First-principles data

C14H8Se2 in P2_1/c, monoclinic (under biaxial strain of +2% in the (100) plane) was studied in evGW@r²SCAN, where its computed smallest direct gap equals 4.706 eV. Within PBEsol, Na2Mo2O7 in P-1, triclinic is found to have a computed smallest direct gap of 3.255 eV. Within HSE06, Sn2BiNbO6 in R3, rhombohedral (uniaxially strained by +1.5% along [11-20]) is found to have a computed smallest direct gap of 3.250 eV and a hole mass (harmonic mean over directions) of 0.585 m_e. AgAlGeO4 in I-4, tetragonal ((001) plane strained biaxially by +2.4%, remaining dimensions unchanged) was studied in HSE06, where its computed smallest direct gap equals 2.572 eV. MgPbP2 in I-42d, tetragonal (uniaxially strained by +1.6% along [001]) was studied in r²SCANh, where its computed smallest direct gap equals 1.204 eV and its median energy of the optical transitions equals 3.789 eV. In experiments on PbSe0.5Te0.5 (alloy, Fm-3m), the band gap is 0.3 eV (300 K, optical gap). Within evGW0@PBEsol, Pb2SeTe in Pmn2_1, orthorhombic is found to have a computed smallest direct gap of 0.867 eV. Within r²SCAN+rVV10+SOC, ScInS2 in P6_3/mmc, hexagonal ((10-10) plane strained biaxially by +1%, remaining dimensions unchanged) is found to have a computed smallest direct gap of 1.636 eV. Within HSE06+D3, C2HgN2 in I-42d, tetragonal (sheared by +4.5% between the [110] and [001] axes) is found to have a computed smallest direct gap of 6.478 eV, a hole mass (harmonic mean over directions) of 2.352 m_e, an energy relative to the unstrained cell of 0.218 meV/atom and a shear stress of 0.193 GPa. Within TPSS, SnPtS4 in P-4m2, tetragonal is found to have a computed smallest direct gap of 1.702 eV. Within HSE06, Mg6S3SeTe2 in Cm, monoclinic is found to have a computed smallest direct gap of 2.682 eV. Within HSE06, Be8CoIrAl2 in P-4m2, tetragonal (uniaxially strained by +0.5% along [100]) (remark: doubtful: the k-points may have missed a band edge, or a crossing of bands) is found to have a computed smallest direct gap of 0.965 eV. NaAlSiSe4 in I-4, tetragonal (with the lattice vectors of NaAlSiS4) was studied in HSE06, where its computed smallest direct gap equals 4.136 eV.